DFT results

Within PET-MAD-S 1.6 (machine-learned potential), SnCdP2 (space group R3m) (-1.6% uniaxial strain along [1-100]) is found to have a V/N of 25.6 Å^3/atom.
CoHfLi2P2 (space group P-4m2) was studied in PET-OMat-S (machine-learned potential), where its GH equals 29.49 GPa, its isotropic Young's modulus in the Voigt–Reuss–Hill (VRH) scheme equals 76.14 GPa, its c11 equals 103.1 GPa, its c12 equals 49.74 GPa, its c13 equals 31.99 GPa and its c33 equals 113.2 GPa.
NbHfGe2O8 (space group I-4m2) was studied in DFT-PBE, where its enthalpy of formation equals -2.19 eV per atom.
CeOS (space group F-43m) was studied in DFT-PBE, where its hole effective mass (harmonic mean over directions) equals 1.257 m_0.
Within LAK, ThTi2O6 (space group C2/m) (+1% uniaxial strain along [001]) is found to have a theoretical VBM–CBM gap of 3.65 eV.
Within PET-OMat-S+D3(BJ) (machine-learned potential), ordered W0.5Mo0.5S0.75Se1.25 (space group P3m1) (+0.75% biaxial strain in the (0001) plane) is found to have an energy difference ΔE with respect to the unstrained lattice of 1.580 meV atom⁻¹ and an average in-plane stress (σxx + σyy)/2 (tensile > 0) of 1.757 GPa.
Within PBE+U, GdSr2As2P4 (space group P21/c) is found to have a V/N of 24.4 Å^3/atom.
Within DFT-PBE, a two-dimensional (2D) nanosheet of Cr3InO4Cl4 (+0.75% biaxial strain in its plane) (remark: doubtful) is found to have an electron affinity χ of 4.64 eV.
Within DFT (r2SCAN), Th2Si (space group I4/mcm) (remark: without LO-TO splitting) is found to have an ω_max(Γ) of 273 cm-1.
W2Ta3C5 (space group I4/mmm) (+0.8% biaxial strain in the (001) plane) was studied in DFT-PBE, where its V/N equals 11.1 Å^3/atom.
ordered NaCl0.8Br0.2 (space group I4/mmm) was studied in DFT (r2SCAN) (remark: doubtful), where its hole effective mass (harmonic mean over directions) equals 1.605 m_0.
Within DFT-PBE, RuCo2Si6 (space group P-3m1) is found to have a V/N of 13.6 Å^3/atom.
Within DFT (LDA), MoWS4 (space group P-6m2) is found to have a theoretical smallest direct gap of 1.546 eV. When Mo0.5W0.5S2 (alloy, 2H, P63/mmc) is measured, the smallest direct gap is 1.94 eV (80 K, reflectance spectroscopy).
BiSbTe3 (space group R3m) was studied in HSE03, where its theoretical smallest direct gap equals 0.315 eV.
Al2NiCo (space group P4/mmm) (+1.5% shear strain between [100] and [001]) was studied in DFT-PBE, where its DOS near EF (about ±0.2 eV) equals 0.462 states/eV per atom, its average vF equals 4.871 10⁵ m/s, its spin polarization ratio near the Fermi energy equals 19.30 %, its largest local magnetic moment (spin contribution) equals 0.521 μB, its energy difference ΔE with respect to the unstrained lattice equals 1.055 meV atom⁻¹ and its shear stress component equals 1.889 GPa.
Within DFT-PBEsol, InPt2P (space group Pmn21) is found to have a longest P bond length in the first coordination shell of 2.679 angstrom.
Ge3Si (space group R3m) was studied in DFT (LDA), where its V/N equals 21.6 Å^3/atom.
Within optB88-vdW, NbHfPb2O6 (space group P4/mmm) (+1.5% biaxial strain in the (001) plane, other dimensions held) (remark: doubtful) is found to have an energy difference ΔE with respect to the unstrained lattice of 8.030 meV atom⁻¹.
Zn6SeTe5 (space group P3m1) was studied in DFT-PBEsol, where its hole effective mass (harmonic mean over directions) equals 0.218 m_0.
ordered Cd0.5Zn0.5S0.5Se0.5 (space group Pmc21) (-1.2% uniaxial strain along [010]) was studied in Stillinger-Weber (force field), where its energy difference ΔE with respect to the unstrained lattice equals 1.039 meV atom⁻¹ and its uniaxial normal stress (compression negative) equals -1.160 GPa.
ordered W0.125Mo0.875N (space group P3m1) (+1% biaxial strain in the (0001) plane) was studied in MACE-MPA-0 (machine-learned potential), where its energy difference ΔE with respect to the unstrained lattice equals 3.216 meV atom⁻¹ and its average in-plane stress (σxx + σyy)/2 (tensile > 0) equals 5.034 GPa.
Within DFT-PBE, ordered Ba0.5Ca0.5TiO3 (space group P4/mmm) (-2% uniaxial strain along [001]) is found to have an energy difference ΔE with respect to the unstrained lattice of 4.224 meV atom⁻¹ and a uniaxial normal stress (compression negative) of -5.612 GPa.
Within DFT-PBE, Zn2TiMnO6 (space group P4/mmm) is found to have a magnetic moment of 0.31 Bohr magnetons per atom.
Within DFT-PBEsol, C15 Mo2Zr (-0.8% biaxial strain in the (001) plane) is found to have a V/N of 17.7 Å^3/atom. When unstrained Mo2Zr (Fd-3m) is measured, the volume is 18.36 Å³/atom (diffraction).
Cu3Ag3N2 (space group P-4m2) (+1.5% uniaxial strain along [110]) was studied in DFT-PBE, where its V/N equals 17.1 Å^3/atom.
CaFeSi (space group P63/mmc) was studied in DFT-PBE, where its enthalpy of formation equals -0.13 eV per atom.
BiCrSrPbSe6 (space group F-43m) was studied in AM05, where its magnetic moment equals 0.24 Bohr magnetons per atom.
Within vdW-DF-cx, ScN (space group P63/mmc) (+3.38% shear strain between [0001] and [1-100]) is found to have an effective mass of electrons of 0.34 m_0.
Within DFT (LDA), Ni2MnSi (space group P42/mmc) (remark: not the ground state) is found to have a spin polarization ratio near the Fermi energy of -30.66 % and a largest local magnetic moment (spin contribution) of 3.168 μB.
Within PET-OMat-S (machine-learned potential), hexagonal CdS is found to have a c44 of 15.58 GPa, a polycrystalline Poisson's ratio ν (Hill average) of 0.352, a longitudinal sound speed in the polycrystalline material of 4.080 km s⁻¹, a transverse wave speed cT in a polycrystalline solid of 1.951 km s⁻¹ and a Debye temperature from elastic wave velocities of 220.0 K. Experimentally, it has a C44 of 15.04 GPa (hexagonal, single crystal, constant electric field), a Poisson's ratio of 0.38 (hexagonal, 293 K, polycrystal average from single-crystal data), a longitudinal speed of sound of 4.47 km/s, a transverse speed of sound of 1.8 km/s (300 K) and a Debye temperature of 219 K.
ordered W0.25Mo0.75Te2 (space group P-6m2) (+2.4% biaxial strain in the (0001) plane) was studied in HSE06@PBE (remark: doubtful: the k-points may have missed a band edge, or a crossing of bands), where its theoretical smallest direct gap equals 1.274 eV.
Within DFT-PBEsol, Sc2In2Al3N7 (space group Cm) (-2.25% biaxial strain in the (001) plane) is found to have a cell parameter a of 9.452 angstrom, a b-axis length of 4.330 angstrom, a lattice parameter c of 7.038 angstrom, a mass per unit volume of 5.822 g/cm³, a mean NN distance of 2.034 angstrom and a minimum distance from In to its nearest neighbors of 2.167 angstrom.